Relaxed structures from a DFT study of C on Se's site in GeSe2 (I-42d)

They can include metastable forms and reference structures, such as a clean host or a free molecule. Learned potentials proposed many of the starting structures, and made any amorphous part.

A periodic cell (CGe16Se31, charge +2), relaxed in r2SCAN+rVV10 with forces of up to 0.11 eV/Å left:
48
Lattice="-11.5864 0 0 0 -11.5864 0 -5.7932 -5.7932 9.6418" pbc="T T T"
Ge -11.536 -5.821 0.008
Ge -5.673 -5.777 0.058
Ge -5.945 -11.58 0.183
Se -1.751 -1.526 0.702
Se -1.321 -7.442 1.117
Se -10.165 -4.209 1.143
Se -7.156 -7.195 1.239
Se -4.377 -10.198 1.288
Se -4.229 -4.332 1.273
Se -7.252 -1.6 1.383
C -11.028 -10.755 1.546
Ge -11.694 -2.591 1.996
Ge -11.539 -8.944 2.335
Ge -5.744 -8.646 2.471
Ge -5.67 -2.949 2.555
Se -10.342 -11.946 2.689
Se -10.07 -7.471 3.422
Se -7.158 -10.161 3.631
Se -12.722 -4.014 3.583
Se -4.27 -12.991 3.668
Se -13.117 -10.144 3.665
Se -4.319 -7.19 3.662
Se -7.075 -4.505 3.739
Ge -14.351 -14.377 4.846
Ge -8.709 -8.821 4.809
Ge -14.461 -8.599 4.873
Ge -7.898 -3.414 5.626
Se -7.268 -12.793 5.719
Se -10.082 -4.278 5.929
Se -10.175 -10.224 6.035
Se -12.977 -7.138 6.016
Se -4.202 -4.291 5.983
Se -12.919 -13.013 6.114
Se -7.412 -7.326 6.104
Se -4.236 -10.068 6.161
Ge -9.008 -5.972 7.202
Ge -14.359 -11.555 7.313
Ge -8.702 -11.629 7.259
Ge -14.44 -5.742 7.262
Se -7.504 -15.929 8.204
Se -7.206 -10.22 8.411
Se -16.021 -7.146 8.354
Se -10.059 -13.086 8.511
Se -15.821 -13.016 8.488
Se -12.918 -10.12 8.519
Se -10.423 -7.291 8.507
Se -13.193 -15.909 8.679
Ge -5.976 -5.759 9.493

A periodic cell (CGe16Se31, charge +1, atomic moments summing to 0.6 μB), relaxed in r2SCAN+rVV10 with forces of up to 0.13 eV/Å left:
48
Lattice="-11.5864 0 0 0 -11.5864 0 -5.7932 -5.7932 9.6418" pbc="T T T"
Ge -11.555 -5.811 0.075
Ge -5.682 -5.78 0.06
Ge -5.905 -11.586 0.161
Se -1.73 -1.486 0.624
Se -1.361 -7.415 1.194
Se -10.217 -4.146 1.162
Se -4.351 -10.187 1.273
Se -7.15 -7.199 1.254
Se -4.198 -4.38 1.274
Se -7.174 -1.585 1.402
C -10.999 -10.708 1.481
Ge -11.708 -2.461 2.038
Ge -11.615 -9.025 2.347
Ge -5.742 -8.666 2.471
Ge -5.609 -2.952 2.544
Se -10.349 -12.006 2.655
Se -10.155 -7.499 3.423
Se -7.192 -10.175 3.59
Se -12.748 -3.983 3.555
Se -4.245 -12.98 3.673
Se -4.315 -7.228 3.676
Se -7.045 -4.49 3.729
Se -13.118 -10.197 3.766
Ge -8.737 -8.818 4.77
Ge -14.331 -14.366 4.856
Ge -14.474 -8.654 4.906
Ge -7.875 -3.416 5.627
Se -7.266 -12.784 5.719
Se -10.067 -4.299 5.857
Se -10.161 -10.23 6.035
Se -12.999 -7.149 6.01
Se -4.196 -4.27 5.993
Se -12.928 -12.989 6.142
Se -7.41 -7.346 6.074
Se -4.277 -10.091 6.206
Ge -8.997 -5.972 7.161
Ge -14.398 -11.566 7.35
Ge -8.693 -11.624 7.271
Ge -14.434 -5.739 7.26
Se -7.478 -15.93 8.147
Se -16.02 -7.149 8.305
Se -7.203 -10.216 8.434
Se -10.065 -13.087 8.506
Se -15.852 -13.022 8.546
Se -10.416 -7.287 8.458
Se -12.957 -10.122 8.558
Se -13.171 -15.916 8.674
Ge -5.909 -5.72 9.48

A periodic cell (CGe16Se31, charge +2), relaxed in r2SCAN+rVV10 with forces of up to 0.13 eV/Å left:
48
Lattice="-11.5864 0 0 0 -11.5864 0 -5.7932 -5.7932 9.6418" pbc="T T T"
Ge -0.115 -0.093 0.003
Se -9.004 -9.89 0.098
Ge -5.109 -0.351 0.475
C -10.564 -10.253 0.843
Se -4.257 -9.84 0.853
Se -1.293 -7.427 1.016
Se -7.115 -7.16 1.184
Se -10.154 -4.338 1.185
Se -4.268 -4.301 1.2
Se -7.073 -1.381 1.19
Se -1.499 -1.391 1.375
Ge -11.408 -8.909 2.165
Ge -5.687 -8.609 2.391
Ge -11.613 -2.935 2.427
Ge -5.791 -3.004 2.455
Se -9.976 -7.413 3.296
Se -7.053 -10.166 3.523
Se -4.18 -7.166 3.519
Se -4.382 -13.063 3.617
Se -10.151 -13.04 3.561
Se -12.891 -10.082 3.619
Se -7.32 -4.391 3.585
Se -13.026 -4.384 3.652
Ge -8.579 -8.743 4.671
Ge -14.293 -8.519 4.819
Ge -14.453 -2.902 4.831
Ge -8.732 -2.899 4.8
Se -10.045 -10.14 5.888
Se -4.139 -10.083 5.89
Se -7.18 -7.269 5.884
Se -7.236 -13.082 5.989
Se -10.154 -4.443 5.954
Se -4.47 -4.249 6.001
Se -12.955 -13.169 6.092
Se -13.083 -6.96 6.272
Ge -14.324 -11.527 7.15
Ge -8.629 -5.848 7.1
Ge -8.617 -11.544 7.157
Ge -14.856 -5.754 7.376
Se -15.925 -12.925 8.213
Se -7.256 -15.995 8.365
Se -10.079 -12.973 8.351
Se -12.925 -10.081 8.393
Se -7.195 -10.12 8.399
Se -16.157 -7.383 8.402
Se -10.033 -7.356 8.359
Ge -5.752 -11.579 9.566
Ge -11.478 -11.523 9.59

A periodic cell (CGe16Se31), relaxed in r2SCAN+rVV10 with forces of up to 0.11 eV/Å left:
48
Lattice="-11.5864 0 0 0 -11.5864 0 -5.7932 -5.7932 9.6418" pbc="T T T"
Ge -5.686 -5.78 0.049
Ge -11.569 -5.737 0.119
Ge -5.881 -11.626 0.182
Se -1.628 -1.438 0.733
Se -1.413 -7.378 1.135
Se -4.187 -4.385 1.246
Se -4.323 -10.231 1.305
Se -7.134 -7.213 1.255
Se -10.265 -4.132 1.271
C -10.882 -10.527 1.365
Se -7.176 -1.648 1.38
Ge -11.655 -8.986 2.273
Ge -11.64 -2.355 2.325
Se -10.03 -11.786 2.364
Ge -5.71 -8.674 2.466
Ge -5.616 -2.997 2.551
Se -10.162 -7.498 3.39
Se -12.924 -4.081 3.544
Se -7.155 -10.161 3.611
Se -4.295 -13.016 3.71
Se -13.115 -10.175 3.734
Se -4.314 -7.236 3.705
Se -7.029 -4.517 3.767
Ge -8.777 -8.839 4.735
Ge -14.378 -14.419 4.883
Ge -14.464 -8.673 4.916
Se -7.306 -12.797 5.687
Ge -7.9 -3.445 5.672
Se -10.118 -4.316 5.798
Se -10.193 -10.249 6.01
Se -7.458 -7.353 6.035
Se -12.987 -7.179 6.023
Se -12.958 -13.015 6.137
Se -4.214 -4.29 6.087
Se -4.284 -10.116 6.192
Ge -9.034 -5.974 7.127
Ge -8.697 -11.62 7.247
Ge -14.428 -5.787 7.289
Ge -14.416 -11.584 7.351
Se -7.502 -15.942 8.087
Se -16.002 -7.189 8.329
Se -10.104 -13.081 8.46
Se -7.265 -10.191 8.459
Se -12.966 -10.134 8.539
Se -10.386 -7.311 8.47
Se -15.88 -12.982 8.58
Se -13.131 -15.961 8.678
Ge -5.837 -17.268 9.5

A periodic cell (CGe32Se63, charge +2), relaxed in r2SCAN+rVV10:
96
Lattice="0 -11.5864 -9.6418 -11.5864 0 -9.6418 11.5864 0 -9.6418" pbc="T T T"
C 0.448 -10.828 -27.306
Ge -0.039 -9.014 -26.536
Se -1.644 -10.265 -25.279
Ge 2.865 -8.745 -24.126
Se -1.459 -7.354 -22.968
Se 1.378 -10.107 -22.869
Se -4.43 -10.154 -22.833
Ge -2.832 -5.881 -21.73
Ge -2.986 -11.552 -21.576
Ge 2.8 -11.545 -21.64
Se -1.418 -4.384 -20.595
Se 4.296 -10.11 -20.513
Se -4.315 -7.261 -20.494
Se -1.505 -10.125 -20.394
Se 1.489 -7.199 -20.445
Se -7.436 -10.172 -20.322
Ge 5.761 -11.565 -19.339
Ge -5.682 -5.757 -19.304
Ge 0.041 -5.722 -19.298
Ge -0.036 -11.576 -19.24
Se -1.827 -1.638 -18.493
Se -4.448 -10.194 -18.059
Se 1.42 -10.109 -18.092
Se 7.193 -10.111 -18.142
Se 4.327 -7.205 -18.107
Se -7.218 -7.137 -18.126
Se -4.293 -4.259 -18.107
Se 1.429 -4.159 -18.128
Se -1.413 -7.101 -18.044
Ge -0.14 -2.626 -17.215
Ge 5.742 -8.694 -16.909
Ge -5.829 -8.65 -16.92
Ge -0.004 -8.63 -16.906
Ge 5.809 -2.997 -16.837
Se 1.196 -0.418 -16.539
Se -10.146 -7.481 -15.897
Se -7.296 -10.135 -15.771
Se -1.477 -10.087 -15.766
Se 4.318 -10.171 -15.731
Se 7.169 -7.265 -15.67
Se -4.375 -7.206 -15.748
Se 1.485 -7.24 -15.689
Se -7.207 -4.296 -15.679
Se -4.34 -1.393 -15.665
Se 4.384 -4.5 -15.582
Se -1.107 -3.993 -15.557
Ge -2.907 -8.641 -14.565
Ge 2.868 -8.755 -14.505
Ge 8.569 -8.725 -14.456
Ge -2.884 -2.807 -14.448
Ge 3.603 -3.385 -13.695
Se 4.182 -1.163 -13.607
Se -4.374 -10.087 -13.393
Se -7.301 -7.24 -13.353
Se -1.45 -7.198 -13.369
Se 1.382 -10.156 -13.316
Se -10.141 -4.376 -13.344
Se -4.297 -4.352 -13.346
Se 7.319 -4.411 -13.27
Se 4.306 -7.373 -13.212
Se -7.324 -1.426 -13.195
Se 1.568 -4.354 -13.072
Se -1.525 -1.43 -13.092
Ge -2.961 -11.565 -12.213
Ge -8.702 -5.785 -12.099
Ge -2.9 -5.817 -12.108
Ge 2.785 -11.566 -12.031
Ge 2.824 -6.064 -11.94
Se 7.153 -1.397 -10.997
Se -1.6 -10.068 -10.947
Se -4.349 -7.259 -10.914
Se 4.268 -4.453 -10.918
Se -7.205 -4.362 -10.939
Se -1.431 -4.468 -10.811
Se -10.297 -1.357 -10.813
Se -4.458 -1.43 -10.786
Se 1.432 -1.449 -10.797
Se 1.361 -7.444 -10.74
Ge -5.793 -5.814 -9.706
Ge 11.25 -0.012 -9.707
Ge -0.056 -5.944 -9.568
Ge -5.939 -0.046 -9.56
Se -1.448 -7.554 -8.485
Se -4.351 -4.383 -8.477
Se -1.435 -1.516 -8.452
Se 4.36 -1.449 -8.474
Se 1.421 -4.503 -8.398
Se -7.317 -1.609 -8.367
Ge 0.019 -2.953 -7.252
Ge 5.818 -2.851 -7.238
Se -1.441 -4.388 -6.064
Se 1.447 -1.478 -6.082
Se -4.38 -1.522 -6.015
Ge -2.868 -2.943 -4.856
Ge 2.893 -2.882 -4.838
Se -1.461 -1.413 -3.72

A periodic cell (CGe32Se63), relaxed in r2SCAN+rVV10:
96
Lattice="0 -11.5864 -9.6418 -11.5864 0 -9.6418 11.5864 0 -9.6418" pbc="T T T"
Se -1.566 -10.186 -25.371
Se 1.384 -10.178 -22.999
Se -4.348 -10.121 -22.876
Se -1.443 -7.243 -22.948
Ge -2.903 -11.585 -21.705
Ge 2.838 -11.552 -21.722
Ge 8.749 -11.378 -21.357
Se -1.449 -10.148 -20.506
Se 4.264 -10.115 -20.496
Se 1.451 -7.292 -20.53
Se -4.329 -7.224 -20.519
Se -1.404 -4.397 -20.487
Se -7.274 -10.137 -20.396
Ge -0.021 -11.583 -19.274
Ge 5.7 -11.573 -19.284
Ge 0.014 -5.87 -19.294
Ge 5.766 -5.766 -19.279
Ge 0.354 -0.237 -18.973
Se -4.33 -10.12 -18.089
Se 1.414 -10.141 -18.053
Se 7.173 -10.133 -18.108
Se -1.45 -7.26 -18.054
Se -7.214 -7.228 -18.104
Se 4.333 -7.21 -18.059
Se 1.446 -4.433 -18.059
Se -4.358 -4.319 -18.1
Se -1.408 -1.571 -18.14
Ge 11.324 -8.821 -17.177
Ge -5.793 -8.693 -16.889
Ge 5.785 -8.657 -16.874
Ge -0.039 -3.037 -16.862
Ge -0.038 -8.723 -16.831
Se -10.197 -7.499 -16.046
Se -7.219 -10.183 -15.722
Se 4.343 -10.111 -15.68
Se -4.347 -7.267 -15.672
Se -7.255 -4.325 -15.689
Se -4.329 -1.459 -15.717
Se 1.367 -1.508 -15.711
Se -1.471 -10.15 -15.604
Se 1.406 -7.279 -15.618
Se 7.235 -7.24 -15.649
Se -1.497 -4.412 -15.626
Se 4.374 -4.314 -15.64
Ge -8.78 -8.771 -14.628
Ge 8.683 -8.7 -14.468
Ge -2.926 -2.905 -14.471
Ge 2.905 -2.87 -14.477
Ge -2.945 -8.713 -14.414
Ge 2.894 -8.698 -14.449
Se -7.366 -7.267 -13.436
Se 1.488 -10.22 -13.28
Se -10.153 -4.339 -13.278
Se -4.369 -4.349 -13.275
Se 1.454 -4.318 -13.277
Se -7.22 -1.474 -13.268
Se -1.478 -1.452 -13.282
Se 4.308 -1.397 -13.271
Se -4.336 -10.132 -13.159
Se -1.494 -7.253 -13.236
Se 4.308 -7.249 -13.222
Se 7.3 -4.276 -13.209
Ge -8.722 -5.835 -12.115
Ge -2.935 -5.79 -12.05
Ge 8.718 -5.793 -12.074
Ge 2.882 -5.761 -12.044
Ge -8.613 -0.008 -12.033
Se -4.429 -7.216 -10.888
Se -7.292 -4.384 -10.886
Se -1.465 -4.325 -10.905
Se 4.354 -4.337 -10.858
Se -4.361 -1.433 -10.867
Se 1.419 -1.422 -10.862
Se 1.442 -7.185 -10.8
Se -9.922 -1.539 -10.752
Se 7.188 -1.377 -10.818
Se -0.71 -9.939 -10.722
Ge 5.815 -5.784 -9.667
Ge -0.057 -5.748 -9.635
Ge -5.769 0.001 -9.616
C 0.179 -9.952 -9.071
Se -1.591 -7.05 -8.389
Se -4.336 -4.361 -8.422
Se 1.393 -4.31 -8.427
Se -7.155 -1.493 -8.405
Se -1.464 -1.42 -8.411
Se 4.289 -1.434 -8.408
Ge 5.771 -2.882 -7.257
Ge -5.706 -2.891 -7.161
Ge -0.022 -2.86 -7.198
Se 1.437 -1.429 -6.001
Se -1.475 -4.227 -5.928
Se -4.34 -1.395 -5.928
Ge 2.885 -2.892 -4.831
Ge -2.838 -2.741 -4.669
Se -1.453 -1.314 -3.384

A periodic cell (CGe16Se31), relaxed in r2SCAN+rVV10 with forces of up to 0.29 eV/Å left:
48
Lattice="-11.5864 0 0 0 -11.5864 0 -5.7932 -5.7932 9.6418" pbc="T T T"
Ge -5.754 -5.857 0.035
Ge -0.212 -11.043 0.091
Ge -11.515 -6.054 0.089
C -11.284 -9.373 0.952
Se -1.121 -8.021 1.075
Se -7.212 -1.439 1.141
Se -1.491 -1.276 1.138
Se -4.307 -4.347 1.159
Se -4.292 -10.187 1.283
Se -7.178 -7.266 1.302
Se -10.22 -4.433 1.262
Ge -5.76 -2.884 2.337
Ge -11.667 -2.809 2.275
Ge -5.722 -8.719 2.471
Ge -11.354 -9.131 2.856
Se -10.156 -13.006 3.479
Se -13.067 -4.287 3.508
Se -7.24 -4.315 3.506
Se -4.382 -13.033 3.616
Se -7.236 -10.16 3.604
Se -4.253 -7.295 3.672
Se -10.147 -7.368 3.816
Se -13.071 -10.272 4.008
Ge -8.72 -2.889 4.679
Ge -2.939 -2.908 4.783
Ge -14.517 -8.704 5.048
Ge -8.565 -8.749 4.953
Se -10.166 -4.451 5.739
Se -7.278 -13.039 5.909
Se -4.358 -4.367 5.988
Se -13.081 -13.126 6.056
Se -7.156 -7.273 6.119
Se -10.043 -10.141 6.186
Se -4.408 -10.149 6.216
Se -13.129 -7.224 6.263
Ge -8.749 -5.814 7.097
Ge -8.671 -11.719 7.289
Ge -14.492 -11.647 7.299
Ge -14.508 -5.63 7.372
Se -7.435 -15.794 8.136
Se -12.915 -15.806 8.426
Se -12.967 -10.225 8.434
Se -10.149 -7.197 8.406
Se -10.105 -13.145 8.514
Se -15.719 -13.188 8.59
Se -7.182 -10.388 8.571
Se -15.965 -6.763 8.854
Ge -11.561 -17.327 9.638

A periodic cell (CGe32Se63), relaxed in r2SCAN+rVV10:
96
Lattice="0 -11.5864 -9.6418 -11.5864 0 -9.6418 11.5864 0 -9.6418" pbc="T T T"
Ge 0.248 -9.083 -26.193
Se -1.399 -10.287 -24.997
Ge -2.821 -8.704 -23.962
Ge 2.937 -8.666 -23.974
Se -4.315 -10.127 -22.794
Se 1.521 -10.101 -22.729
Se -1.433 -7.221 -22.748
Ge -2.913 -5.755 -21.624
Ge 2.905 -5.764 -21.613
Se -7.24 -10.026 -20.466
Se -1.428 -10.178 -20.38
Se 4.422 -10.189 -20.417
Se -4.353 -7.178 -20.397
Se 1.465 -7.166 -20.365
Se -1.473 -4.287 -20.444
Ge -5.845 -11.523 -19.275
Ge -0.007 -5.695 -19.225
Se 7.338 -10.215 -18.053
Se 1.401 -4.174 -18.084
Se -1.482 -1.183 -18.07
Se -4.408 -10.103 -18.042
Se 1.481 -10.149 -18.045
Se 4.464 -7.287 -18.032
Se -7.275 -7.163 -18.032
Se -1.415 -7.189 -18.039
Se -4.358 -4.321 -17.974
Ge -5.863 -8.657 -16.859
Ge 0.035 -8.669 -16.883
Ge -0.048 -2.677 -16.928
Ge 5.932 -8.73 -16.85
Ge -5.786 -2.881 -16.75
Se -7.382 -10.097 -15.723
Se -1.434 -10.124 -15.729
Se 7.464 -7.302 -15.725
Se 1.519 -7.225 -15.731
Se 4.316 -4.291 -15.724
Se -1.415 -4.199 -15.712
Se 1.438 -1.315 -15.673
Se 4.448 -10.119 -15.632
Se -4.397 -7.254 -15.648
Se -10.208 -7.308 -15.51
Se -7.237 -4.314 -15.534
Se -4.369 -1.429 -15.527
Ge -2.921 -8.727 -14.521
Ge 2.968 -8.647 -14.503
Ge 2.901 -2.808 -14.529
Ge -8.711 -2.873 -14.359
Ge -2.88 -2.881 -14.395
Se -4.404 -10.232 -13.446
Se -1.452 -7.234 -13.388
Se 4.429 -7.175 -13.355
Se 1.474 -10.083 -13.346
Se 7.249 -4.394 -13.301
Se 1.503 -4.293 -13.313
Se 4.371 -1.426 -13.288
Se -7.215 -7.198 -13.173
Se -4.295 -4.367 -13.203
Se -10.149 -4.327 -13.154
Se -1.444 -1.524 -13.09
Se -7.339 -1.41 -13.098
Ge 8.593 -0.126 -12.219
Ge -2.844 -5.855 -12.066
Ge 2.997 -5.719 -12.135
Ge 2.834 -11.445 -11.97
Ge -2.88 -0.01 -11.958
Ge 2.972 -0.024 -11.987
Se -1.654 -10.098 -11.209
Se 1.683 -7.297 -10.975
Se 4.404 -4.287 -10.867
Se 7.218 -1.527 -10.892
Se -4.262 -7.298 -10.834
Se -1.355 -4.536 -10.767
Se -7.176 -4.373 -10.797
Se 1.51 -1.462 -10.802
Se -4.389 -1.402 -10.791
Se -10.243 -1.028 -10.559
Ge 0.156 -6.02 -9.698
Ge -0.187 -11.054 -9.603
Ge -5.723 -5.851 -9.648
Ge 5.777 -5.729 -9.577
Ge 5.872 -0.06 -9.603
Ge 0.056 -0.038 -9.588
C 0.402 -9.379 -8.793
Se -1.04 -7.988 -8.739
Se -4.327 -4.363 -8.457
Se -7.254 -1.433 -8.454
Se 1.501 -4.526 -8.413
Se -1.367 -1.552 -8.445
Se 4.397 -1.438 -8.355
Ge 0.061 -3.027 -7.256
Ge -5.79 -2.9 -7.297
Se -1.391 -4.476 -6.071
Se -4.294 -1.531 -6.08
Se 1.433 -1.525 -6.029
Ge -2.87 -3.02 -4.907
Se -1.466 -1.54 -3.708

A periodic cell (CGe32Se63, charge +2), relaxed in r2SCAN+rVV10:
96
Lattice="0 -11.5864 -9.6418 -11.5864 0 -9.6418 11.5864 0 -9.6418" pbc="T T T"
Se -1.419 -10.263 -25.402
Ge -2.812 -8.739 -24.179
Se 1.474 -10.182 -22.971
Se -1.416 -7.237 -22.992
Se -4.205 -10.186 -22.881
Ge 2.864 -5.83 -21.727
Se -4.383 -7.128 -20.587
Se -1.479 -4.35 -20.557
Se 4.35 -10.16 -20.513
Se -1.341 -10.137 -20.458
Se 1.406 -7.26 -20.539
Ge 0.129 -11.571 -19.262
Ge 5.755 -5.933 -19.296
Ge -0.044 -5.808 -19.347
Se -9.113 -9.99 -19.129
Se -4.416 -9.777 -18.453
C -10.706 -10.303 -18.415
Se 7.177 -10.207 -18.05
Se 1.508 -10.084 -18.052
Se -1.459 -7.24 -18.102
Se -7.223 -7.045 -18.081
Se 1.363 -4.351 -18.116
Se 4.309 -7.314 -18.031
Se -4.322 -4.254 -18.015
Se -1.656 -1.503 -17.931
Ge -11.498 -8.976 -17.078
Ge -0.007 -8.677 -16.891
Ge -5.843 -8.559 -16.893
Ge 5.688 -3.067 -16.915
Ge -0.089 -2.947 -16.878
Ge 5.74 -8.778 -16.827
Ge -5.781 -2.831 -16.783
Se -10.06 -7.476 -15.949
Se -7.186 -10.154 -15.786
Se 1.406 -1.452 -15.789
Se -1.485 -10.122 -15.718
Se 7.245 -7.344 -15.682
Se -4.342 -7.201 -15.685
Se 4.204 -4.404 -15.706
Se 4.304 -10.188 -15.56
Se 1.418 -7.252 -15.633
Se -1.46 -4.378 -15.589
Se -4.363 -1.423 -15.511
Se -7.203 -4.178 -15.436
Ge -8.664 -8.759 -14.531
Ge -2.928 -8.694 -14.487
Ge 2.851 -2.852 -14.52
Ge 2.851 -8.703 -14.418
Ge -2.892 -2.915 -14.391
Ge -8.668 -2.727 -14.266
Se -4.429 -10.142 -13.357
Se 7.247 -4.329 -13.403
Se 4.344 -1.425 -13.373
Se -7.282 -7.246 -13.345
Se 1.472 -4.323 -13.279
Se 1.237 -9.997 -13.198
Se -1.489 -7.273 -13.246
Se 4.342 -7.334 -13.188
Se -10.121 -4.293 -13.233
Se -1.357 -1.521 -13.235
Se -4.327 -4.335 -13.143
Se -7.435 -1.164 -12.843
Ge 8.705 -5.766 -12.186
Ge 2.979 -5.724 -12.086
Ge 2.929 -0.007 -12.096
Ge 8.542 -0.046 -12.146
Ge -2.903 -5.845 -11.986
Ge -2.714 -0.005 -12.042
Ge 2.364 -11.538 -11.816
Se 1.422 -7.127 -10.968
Se -7.241 -4.45 -10.851
Se 4.377 -4.248 -10.883
Se -10.586 -1.579 -10.885
Se 7.142 -1.5 -10.918
Se 1.514 -1.446 -10.86
Se -1.671 -10.191 -10.849
Se -4.349 -7.337 -10.843
Se -4.175 -1.512 -10.823
Se -1.49 -4.387 -10.743
Ge 5.852 -5.65 -9.663
Ge 5.753 -0.047 -9.651
Ge 0.044 -5.773 -9.601
Ge 11.271 -0.098 -9.615
Ge -5.119 -0.353 -9.072
Se -1.325 -7.426 -8.561
Se -4.413 -4.427 -8.478
Se -7.139 -1.372 -8.495
Se 1.528 -4.369 -8.387
Se 4.33 -1.463 -8.388
Se -1.3 -1.449 -8.428
Ge 0.119 -2.886 -7.19
Se -4.444 -1.516 -6.213
Se -1.411 -4.334 -6.11
Se 1.466 -1.384 -5.931
Ge -2.894 -2.895 -4.97
Se -1.544 -1.394 -3.756

A periodic cell (CGe16Se31, charge +2), relaxed in r2SCAN+rVV10 with forces of up to 0.13 eV/Å left:
48
Lattice="-11.5864 0 0 0 -11.5864 0 -5.7932 -5.7932 9.6418" pbc="T T T"
Ge -5.653 -11.557 0.026
Ge -0.233 -11.592 0.149
Se -1.479 -7.164 1.049
Se -1.61 -1.694 1.049
Se -10.207 -4.338 1.101
Se -4.213 -10.091 1.245
Se -7.137 -7.229 1.186
Se -4.26 -4.363 1.189
Se -7.083 -1.437 1.202
C -11.614 -10.302 1.679
Ge -11.269 -8.398 1.877
Ge -5.754 -8.708 2.389
Ge -11.668 -2.955 2.353
Ge -5.695 -2.916 2.413
Se -12.561 -10.471 3.178
Se -10.057 -7.188 3.436
Se -10.179 -13.08 3.48
Se -7.248 -10.166 3.5
Se -7.21 -4.35 3.53
Se -4.278 -7.204 3.606
Se -4.275 -13.075 3.654
Se -13.012 -4.403 3.669
Ge -8.663 -8.698 4.685
Ge -8.703 -2.921 4.687
Ge -14.43 -2.932 4.855
Ge -3.306 -8.405 5.29
Se -7.312 -13.03 5.898
Se -4.288 -10.368 5.88
Se -10.184 -10.078 5.862
Se -7.244 -7.223 5.888
Se -10.123 -4.391 5.897
Se -12.964 -13.063 6.045
Se -4.3 -4.35 6.093
Se -13.124 -7.301 6.271
Ge -8.744 -11.558 7.071
Ge -8.665 -5.78 7.128
Ge -14.382 -11.679 7.312
Ge -14.459 -5.624 7.458
Se -7.268 -10.057 8.177
Se -7.243 -15.925 8.366
Se -16.026 -13.026 8.4
Se -10.098 -12.993 8.366
Se -10.097 -7.21 8.359
Se -12.884 -15.835 8.524
Se -13.042 -10.147 8.495
Se -15.81 -7.009 8.83
Ge -5.885 -11.448 9.467
Ge -11.507 -11.567 9.625

A periodic cell (CGe32Se63, charge +2), relaxed in r2SCAN+rVV10:
96
Lattice="0 -11.5864 -9.6418 -11.5864 0 -9.6418 11.5864 0 -9.6418" pbc="T T T"
Ge -0.321 -11.486 -28.57
C -0.381 -10.244 -26.935
Se -1.628 -10.664 -25.708
Se -4.304 -10.204 -23
Se 1.439 -10.11 -22.973
Se -1.374 -7.351 -22.997
Ge -2.842 -5.884 -21.751
Ge -2.842 -11.573 -21.697
Ge 2.909 -5.851 -21.675
Ge -8.721 -11.452 -21.476
Se -1.387 -4.465 -20.556
Se 4.307 -10.169 -20.5
Se -7.046 -10.075 -20.51
Se -1.41 -10.12 -20.506
Se -4.308 -7.282 -20.525
Se 1.489 -7.324 -20.486
Ge -5.683 -11.58 -19.274
Ge 0.01 -11.582 -19.282
Ge 0.034 -5.888 -19.287
Ge -5.72 -5.787 -19.322
Ge 5.809 -5.818 -19.249
Se -1.578 -1.756 -18.181
Se 1.451 -10.168 -18.051
Se -4.25 -10.145 -18.05
Se 7.156 -10.124 -18.12
Se -1.43 -7.28 -18.053
Se -7.157 -7.218 -18.1
Se 1.465 -4.421 -18.097
Se 4.331 -7.239 -18.042
Se -4.341 -4.34 -18.048
Ge -5.739 -8.701 -16.91
Ge 0 -3.001 -16.9
Ge 0.003 -8.73 -16.842
Ge 5.724 -8.726 -16.848
Se -7.283 -10.162 -15.825
Se 7.352 -7.318 -15.794
Se -10.031 -7.217 -15.767
Se 1.44 -1.493 -15.765
Se 4.386 -4.319 -15.696
Se -1.427 -10.152 -15.601
Se 4.344 -10.169 -15.578
Se -4.356 -7.276 -15.623
Se 1.456 -7.294 -15.639
Se -1.446 -4.376 -15.62
Se -7.287 -4.305 -15.592
Se -4.443 -1.469 -15.634
Ge -8.607 -8.753 -14.496
Ge 8.697 -8.731 -14.503
Ge -2.89 -2.867 -14.512
Ge 2.925 -2.887 -14.514
Ge -2.892 -8.708 -14.43
Ge 2.867 -8.724 -14.396
Ge -8.738 -2.879 -14.353
Se -1.417 -1.284 -13.456
Se -7.222 -7.255 -13.305
Se 7.322 -4.431 -13.314
Se 1.509 -4.346 -13.29
Se 4.328 -1.397 -13.329
Se -4.346 -10.14 -13.22
Se -1.459 -7.252 -13.223
Se 4.361 -7.294 -13.24
Se -10.151 -4.425 -13.234
Se -4.314 -4.267 -13.241
Se 1.411 -10.096 -13.11
Se -7.388 -1.467 -12.994
Ge -2.895 -5.763 -12.068
Ge 2.971 -5.772 -12.078
Ge 2.864 -0.003 -12.099
Ge 8.658 -0.016 -12.013
Se 4.415 -4.341 -10.875
Se -1.487 -4.219 -10.924
Se -4.265 -1.45 -10.869
Se 1.407 -1.434 -10.911
Se -1.559 -10.094 -10.751
Se -4.307 -7.217 -10.835
Se 1.419 -7.122 -10.849
Se -7.218 -4.404 -10.846
Se 7.223 -1.475 -10.827
Se -10.056 -1.051 -10.235
Ge 0.049 -5.546 -9.732
Ge 5.731 -0.056 -9.651
Se -1.399 -7.118 -8.593
Se -4.299 -4.394 -8.42
Se 1.501 -4.261 -8.408
Se -7.112 -1.464 -8.442
Se 4.291 -1.466 -8.414
Se -1.425 -1.443 -8.428
Ge 0.205 -8.39 -7.545
Ge -5.688 -2.903 -7.208
Ge 5.742 -2.925 -7.226
Ge 0.044 -2.822 -7.189
Se -1.364 -4.306 -6.001
Se -4.27 -1.466 -5.97
Se 1.449 -1.402 -5.919
Ge -2.823 -2.902 -4.771
Se -1.423 -1.45 -3.505
